{"formula": "Ta5Nb5Mn2", "sg": "#51", "case": "superlattice, 2/2 stacking", "xc": "r2SCAN", "formation energy [eV per atom]": 0.05}
{"formula": "FeCo3Al2", "sg": "#123", "xc": "PBEsol", "density of states within about 0.4 eV of the Fermi level [states/eV per atom]": 0.508, "spin polarisation near the Fermi level [%]": -11.20, "largest spin moment on one atom [μB]": 2.765}
{"formula": "Zn4Ga2MgAl", "sg": "#12", "case": "superlattice, 1/1 stacking", "xc": "MACE-MPA-0 (machine-learned potential)", "volume [Å³ per atom]": 17.0}
{"formula": "Ti2ZnCdMg4", "sg": "#123", "case": "superlattice, 1/1 stacking", "xc": "HSE06", "remark": "not the ground state; doubtful", "formation energy [eV per atom]": 0.00}
{"formula": "Cr2B3", "sg": "#63", "xc": "MS-B86bl", "density of states within about 0.4 eV of the Fermi level [states/eV per atom]": 0.567}
{"formula": "CaMgSbH", "sg": "#187", "xc": "TM", "formation energy [eV per atom]": -0.60}
{"formula": "NbMoS4", "sg": "R3m", "case": "1 + 1 superlattice", "xc": "GFN1-xTB (tight binding)", "density of states within about 0.4 eV of the Fermi level [states/eV per atom]": 0.454}
{"formula": "Cu5Au5Sn2", "sg": "P2", "case": "1 + 1 superlattice", "xc": "r2SCAN", "density [g/cm³]": 13.45, "mean distance to the nearest neighbour [Å]": 2.708, "lattice constant a [Å]": 5.405, "lattice constant b [Å]": 4.711, "lattice constant c [Å]": 7.489, "β of the conventional cell [°]": 94.25}
{"formula": "CrHfTaC3", "sg": "#44", "xc": "PBEsol+DMFT", "largest lasting moment of a d shell in the paramagnet [μB]": 1.678, "largest instantaneous moment of a d shell [μB]": 2.421}
{"formula": "orthorhombic Cu2GeSe3", "sg": "Imm2", "measured": "band gap 0.8 eV (thermal gap)", "xc": "LDA", "computed band gap [eV]": 0.00}
{"formula": "C54 TiSi2", "sg": "Fddd", "measured": "volume 14.14 Å³/atom (diffraction)", "xc": "PET-OMat-S (machine-learned potential)", "volume [Å³ per atom]": 14.1}
{"formula": "CdHgRu4P2", "sg": "#12", "case": "superlattice, 2/2 stacking", "xc": "r2SCAN", "density of states within about 0.4 eV of the Fermi level [states/eV per atom]": 0.646}
{"formula": "Cu2InGaO4", "sg": "#166", "case": "superlattice, 1/1 stacking", "xc": "vdW-DF2", "remark": "doubtful: it includes the strain energy of another functional's geometry", "formation energy [eV per atom]": -1.36}
{"formula": "Ni4In3Sn3", "sg": "P2/m", "case": "1 + 1 superlattice", "xc": "SG4", "density of states within about 0.4 eV of the Fermi level [states/eV per atom]": 0.407}
{"formula": "LaZnAlGaGe", "sg": "#99", "case": "superlattice, 2/2 stacking", "xc": "PBEsol", "computed band gap [eV]": 0.00}
{"formula": "CrRu2Ga2", "sg": "#139", "xc": "HSE06", "computed band gap [eV]": 0.00}
{"formula": "SrNiCuSi", "sg": "#186", "xc": "PBEsol", "formation energy [eV per atom]": -0.42}
{"formula": "L12 FePt3", "measured": "volume 14.42 Å³/atom (diffraction)", "xc": "rVV10", "remark": "not the ground state", "volume [Å³ per atom]": 15.4}
{"formula": "A15 Nb3Si", "sg": "Pm-3n", "measured": "band gap 0 eV (a metal, no gap)", "xc": "HSE06", "computed band gap [eV]": 0.00}
{"formula": "Ga2TeS", "sg": "#186", "xc": "HSE06+D3", "computed band gap [eV]": 1.45}
{"formula": "ZrSnSe2S2", "sg": "#5", "case": "superlattice, 1/1 stacking", "xc": "PBEsol", "volume [Å³ per atom]": 29.2}
{"formula": "HfZrCu2Ga2", "sg": "#164", "case": "superlattice, 1/1 stacking", "xc": "r2SCAN", "density of states within about 0.4 eV of the Fermi level [states/eV per atom]": 0.600}
{"formula": "Ca2CdZnSe4", "sg": "#25", "xc": "PET-MAD-S 1.6+D3(BJ) (machine-learned potential)", "formation energy [eV per atom]": -1.35}
{"formula": "PdPtSi", "sg": "#129", "case": "superlattice, 1/1 stacking", "xc": "LDA", "density of states within about 0.4 eV of the Fermi level [states/eV per atom]": 0.329}